Calculations on a free-standing 2D crystal of r-boron nitride (3-layer-thick film) with LDA (remark: doubtful) yield an EA of 2.07 eV. Measurements on BN (cubic, F-43m) find an electron affinity of -0.3 eV. Calculations on the (010) surface of WMoGeSi3 [Amm2] (9.2 Å film) with PBE yield a mean nearest-neighbour distance of 2.546 angstrom, a film thickness (nucleus to nucleus) of 7.430 angstrom and a min. internuclear distance of 2.511 angstrom. Calculations on a (11-20)-oriented rhombohedral Mg2CdZnO4 surface [R3m, rhombohedral] (7.8 Å thick layer) with LDA+U (remark: doubtful: it includes the strain energy of another functional's geometry) yield a surface energy σ of 1.78 J m-2. Calculations on cubic Sn5Si3 [P-43m, cubic] with MS2 (remark: doubtful: the gap is so narrow that the bands may be crossed or inverted) yield a calculated VBM–CBM gap of 0.13 eV. Calculations on a (11-20)-oriented rhombohedral Zn2AsBr surface [R3m, rhombohedral] (6.1 Å thick layer) with r²SCAN+rVV10 yield an EA of 3.71 eV. With SCAN, we obtain for a free-standing 2D crystal of hexagonal niobium(IV) selenide [P6_3/mmc, hexagonal] (3-layer-thick film) a workfunction of 5.66 eV. In the lab, NbSe2 (P63/mmc) shows a work function of 5.9 eV. Calculations on a (110)-oriented half-Heusler yttrium platinum antimonide surface (11.5 Å thick layer) with LAK (remark: doubtful: it includes the strain energy of another functional's geometry) yield a surface energy σ of 1.07 J m-2. Calculations on Ga substituting for Si in ThRh2Si2 [I4/mmm] (1 in 10) with SevenNet-l3i5 (machine-learned potential) yield a ΔE_sub of 0.52 eV. With PBE0@PBE, we obtain for a (110)-oriented monoclinic LiPS3 surface [C2/m, monoclinic] (5.6 Å thick layer) a calculated VBM–CBM gap of 3.98 eV. With GFN1-xTB (tight binding), we obtain for a neutral Se-on-Mo antisite defect (Se(Mo)) in trigonal TiMoSSe3 [P3m1, trigonal] (24-atom supercell) (remark: doubtful: it relaxed to a cell whose proportions differ from the given one's by over 8%) a density of states N(E) averaged over approximately EF ± 0.4 eV of 0.688 states/eV per atom. With PBE, we obtain for a (100)-oriented orthorhombic SiGe surface [Pmna, orthorhombic] (film thickness: 4.0 Å, termination: H) a calculated Eg^dir of 2.024 eV. Calculations on a (010)-oriented monoclinic SnGeSTe surface [Cm, monoclinic] (6.3 Å thick layer) with PBE yield an EA of 4.13 eV. Calculations on the (010) surface of SiSn [Imm2] (7.4 Å film, hydrogen-capped) with r2SCAN yield a calculated VBM–CBM gap of 1.19 eV. With LDA, we obtain for a sheet of TaSnSe4 [P2/m] (1 layer) (remark: doubtful: the cell's symmetry or starting geometry may have kept it from a lower structure) a density of states N(E) averaged over approximately EF ± 0.2 eV of 0.440 states/eV per atom. Calculations on a (10-10)-oriented hexagonal mercury(II) sulfide surface [P6_3mc, hexagonal] (10.8 Å thick layer) with HSE06 yield a calculated VBM–CBM gap of 0.78 eV. In experiments on bulk HgS (red HgS, P3121), the band gap is 2.1 eV. With MACE-MPA-0 (machine-learned potential), we obtain for TiMoN [I41md] (remark: without LO-TO splitting) a highest-frequency Γ mode without LO–TO splitting of 527 1/cm. Calculations on tetragonal potassium palladium(II) chloride [P4/mmm, tetragonal] with WC yield a calculated largest energy gap near the Fermi level of 2.658 eV and a calculated electronic gap between occupied and empty levels of 1.379 eV. When K2PdCl4 (P4/mmm) is measured, the optical gap is 1.83 eV (single crystal, 8 K, optical absorption). Calculations on the (110) surface of SnGeTe2 [P4/mmm] (6.1 Å film) with PBEsol yield a valence band maximum below the vacuum level of 3.96 eV. Calculations on cubic Hg4Te3Se [P-43m, cubic] with Stillinger-Weber (force field) yield a bulk modulus K of 44 GPa. With vdW-DF-C09, we obtain for a free-standing 2D crystal of monoclinic Hf2Se3Te [Cm, monoclinic] (layer number N = 1) (remark: doubtful) a density of states N(E) averaged over approximately EF ± 0.2 eV of 0.099 states/eV per atom. Calculations on orthorhombic K2AgSb [Cmcm, orthorhombic] with PBE yield a static relative permittivity of 12.6. With r2SCAN, we obtain for tetragonal Nb2Ti2CN3 [I4/mmm, tetragonal] a cell volume per atom of 10.3 Å³ per atom. Calculations on Sr2Ca4SnGeO2 [Cmmm] with PBEsol yield a cell volume per atom of 22.7 Å³ per atom. With PET-OMAD-S (machine-learned potential), we obtain for cubic CuAl3 [Pm-3m, cubic] an enthalpy of formation of -0.03 eV/atom. Calculations on tetragonal PdPb2 [I4/mcm, tetragonal] with PBEsol yield an enthalpy of formation of -0.22 eV/atom. With PBE, we obtain for a (110)-oriented orthorhombic LaAg2 surface [Imma, orthorhombic] (10.0 Å thick layer) a density of states N(E) averaged over approximately EF ± 0.2 eV of 0.876 states/eV per atom. With PBE, we obtain for triclinic Y2TaNbO8 [P1, triclinic] a cell volume per atom of 12.2 Å³ per atom. Calculations on a film with its surfaces parallel to the (010) planes of Zr3RuW2Si3 (~12 Å slab cut parallel to {10-10} of the hexagonal parent structure, with Ti occupying the outermost Si sites) with PBE yield a mean nearest-neighbour distance of 2.583 angstrom, an out-of-plane distance between the outermost atoms of 11.12 angstrom and a shortest interatomic distance between a substituted site and the remainder of the film of 2.492 angstrom. Calculations on a (110)-oriented cubic NiCu2Al surface [F-43m, cubic] (8.1 Å thick layer) with PBE (remark: doubtful: it includes the strain energy of another functional's geometry) yield a surface energy σ of 1.48 J m-2. With SCAN, we obtain for a (001)-oriented cubic ReSTe surface [F-43m, cubic] (5.1 Å thick layer) (remark: doubtful: it includes the strain energy of another functional's geometry) a surface energy σ of 0.62 J m-2. Calculations on substitutional N on the O site (N(O)) (4-fold site) in M-yttrium orthoniobate (doped with 12.5% nitrogen) with HSE06@PBE yield a calculated largest energy gap near the Fermi level of 2.646 eV, a calculated electronic gap between occupied and empty levels of 1.664 eV, a total spin magnetic moment of the cell of 1 Bohr magnetons and a highest spin magnetic moment among all atomic sites of 0.247 Bohr magnetons. As measured, undoped YNbO4 (C2/c) has a band gap of 4.4 eV (transmittance). With LDA, we obtain for a (111) film of Ru (about 13 Å thick, with Ni for the outermost Ru) a density of states N(E) averaged over approximately EF ± 0.2 eV of 1.471 states/eV per atom.